With GGA-PBEsol, we obtain for Ca substituting for Mg in MgV2O4 (I41/amd) (1 in 4) (remark: not the ground state) a near-Fermi-level density of states (DOS, window half-width ≈ 0.4 eV) of 0.607 states/eV per atom, a spin polarization near the Fermi level of 75.98 %, a net spin magnetisation per cell of 15.39 μB and a maximum spin magnetic moment on a single atom of 1.574 μB.

Calculations on Co2FeSi (Fm-3m) with GGA-PBEsol yield a near-Fermi-level density of states (DOS, window half-width ≈ 0.4 eV) of 1.119 states/eV per atom, a spin polarization near the Fermi level of -66.83 % and a maximum spin magnetic moment on a single atom of 2.723 μB. In the lab, Co2FeSi (Fm-3m) shows an ordered moment of 2.6 μB (L2_1 full Heusler, for Fe, 300 K, XMCD at L2).

Calculations on a copper-on-nickel substitution in Mg1 Ni1 Si1 (P4/nmm) (1 out of 8) with MS-PBEl yield a near-Fermi-level density of states (DOS, window half-width ≈ 0.4 eV) of 0.469 states/eV per atom.

Calculations on a neutral missing nickel atom (site 1 of 2) in Fr2 Ni3 S4 (Fmmm) (36-atom host supercell, chemical potentials taken from the elemental phases) with HSE (remark: doubtful: it includes the strain energy of another functional's geometry) yield a defect formation enthalpy ΔH<sub>f</sub> of 3.67 eV.

Calculations on Ca2 Ir1 Pt1 Sn4 (Amm2) with GGA-PBEsol yield a V/N of 22.1 Å³/atom.

With r²SCAN, we obtain for a neutral gold-on-palladium antisite (4-fold site) in As4 Au1 La2 Pd3 (P-4m2) (supercell of 30 atoms) an average outward displacement of the defect's nearest neighbors of 0.058 angstrom and a largest displacement of a host atom of 0.063 angstrom.

With r²SCAN+rVV10, we obtain for Pt substituting for Pd (next to 2 Bi, 2 Mn and 8 Pd) in MnPd6Bi (P4/mmm) (1 in 24) a near-Fermi-level density of states (DOS, window half-width ≈ 0.4 eV) of 0.597 states/eV per atom, a spin polarization near the Fermi level of -1.89 %, a net spin magnetisation per cell of 19.75 μB and a maximum spin magnetic moment on a single atom of 4.327 μB.

With optPBE-vdW, we obtain for Sb substituting for Cd in CdHg2Se3 (Cc) (25% Sb) a calculated energy gap between occupied and unoccupied states of 0.000 eV.

Calculations on Eu5 Pd2 (C2/c) with r²SCAN (remark: doubtful: it includes the strain energy of another functional's geometry) yield a heat of formation of -0.50 eV atom⁻¹.

Calculations on a mercury-on-zinc substitution in In1 La1 Mg1 Zn1 (F-43m) (1 out of 8) with r²SCAN yield a calculated energy gap between occupied and unoccupied states of 0.000 eV.

With r²SCAN+rVV10, we obtain for Cu1 Ru2 Sc3 (P4/mmm) a heat of formation of -0.54 eV atom⁻¹.

Calculations on Ag substituting for Cu in CaCu2Si (P63/mmc) (1 in 16) with r²SCAN+D3(BJ) yield a ΔE<sub>sub</sub> of 0.54 eV.

With GGA-PBEsol, we obtain for a hafnium-on-lanthanum substitution in Ba2 La1 O6 Ta1 (R-3) (1 out of 4) a ΔE<sub>sub</sub> of 0.61 eV.

Calculations on Nb substituting for V in Ti2V2GeSi (P4mm) (1 in 8) with r²SCAN+SOC yield a ΔE<sub>sub</sub> of 0.36 eV.

With GGA-PBEsol, we obtain for the (100) surface of In5P2As3 (I-4m2) (6.4 Å film) an E<sub>vac</sub> − E<sub>CBM</sub> of 4.61 eV.

Calculations on a (010) film of La2 O1 S2 (film thickness ~8 Å, plane indexed on the ordered lattice, Se replacing the outermost S atoms) with HSE yield an E<sub>vac</sub> − E<sub>CBM</sub> of 2.76 eV.